Simulation summary

1. SrVO₃ [I4/mcm]: r²SCAN+U volume 11.5 Å³ per atom; vs lab value: SrVO3 (Pm-3m): volume = 11.35 Å³/atom (diffraction)
2. KLi₂P [Pmmn]: HSE06 total magnetic moment per atom 0.00 μB per atom
3. BaAl₂O(BO₃)₂ [R32]: HSE06 theoretical E_gap 6.39 eV; vs lab value: optical gap = 6.19 eV
4. KSr₂NbS₅ [I4/mcm]: r²SCAN total magnetic moment per atom 0.00 μB per atom
5. Ca₃SeS₂ [P3̄m1]: HSE06 theoretical E_gap 3.11 eV
6. cadmium hydroxide [Pmn2₁]: r²SCAN total magnetic moment per atom 0.00 μB per atom
7. V3AuN [Pm-3m]: r²SCAN highest magnetic moment on any atom 1.11 μ_B, magnetisation μ0M 0.00 T, abs(P(EF)) 0.0 %, energy gain of the FM state over the most stable alternative spin configuration -59 meV per magnetic atom
8. Rb₅Au₄O₈F [Pmmm]: r²SCAN bulk modulus 54 GPa
9. Mn₄Fe₂Si₂B [Amm2]: r²SCAN total magnetic moment per atom 1.83 μB per atom
10. Cu2VO3(PO4) [Cm]: r²SCAN total magnetic moment per atom 0.00 μB per atom
11. Sr₂YbTaO₆ [P2₁/c]: r²SCAN highest magnetic moment on any atom 0.94 μ_B, magnetisation μ0M 0.00 T
12. NiNbSe₂ [P6₃/mmc]: PBE total magnetic moment per atom 0.23 μB per atom
13. K₂FeIO₆ [P3̄m1]: r²SCAN highest magnetic moment on any atom 3.91 μ_B, magnetisation μ0M 0.00 T, energy gain of the FM state over the most stable alternative spin configuration -23 meV per magnetic atom
14. Rb₃TaS₄ [I4̄3m]: r²SCAN formation energy per atom -1.45 eV/atom
15. cesium tetrafluorobromate [P4/mmm]: HSE06 theoretical E_gap 5.30 eV
16. magnesium perchlorate [C2/m]: r²SCAN formation energy per atom -0.53 eV/atom; vs lab value: Mg(ClO4)2 (P21/c): formation enthalpy = -588.3 kJ/mol (298 K)
17. manganese chloride [Pnnm]: HSE06 volume 22.8 Å³ per atom
18. Li5CrMn3As4 [Cm]: r²SCAN highest magnetic moment on any atom 3.98 μ_B, magnetisation μ0M 0.00 T
19. TiNbZn [P63/mmc]: r²SCAN volume 16.1 Å³ per atom
20. Y₂Rh₃Si₅ [Ibam]: r²SCAN density 6.38 g cm⁻³, formation energy with respect to competing phases -24 meV atom⁻¹, cohesive energy (E_coh) 5.82 eV/atom, N(EF) 0.38 per eV per atom
21. Ba₂Mn₂PdSb₄ [P4mm]: r²SCAN formation energy per atom -0.79 eV/atom
22. Sc₂Pt₃Ga [P3̄m1]: r²SCAN total magnetic moment per atom 0.00 μB per atom
23. Co₂Ge₃S₈ [I4̄]: r²SCAN density 3.56 g cm⁻³, formation energy with respect to competing phases 36 meV atom⁻¹, cohesive energy (E_coh) 3.85 eV/atom
24. Cs₂P₃ [Fmmm], gap: HSE06, wavelength: 589, thickness: 500: an independent-particle absorption spectrum (r²SCAN, shifted to HSE06's gap) theoretical absorption onset offset E_onset − Eg 0.43 eV, n(589 nm) 3.36, birefringence at 589 nm 2.388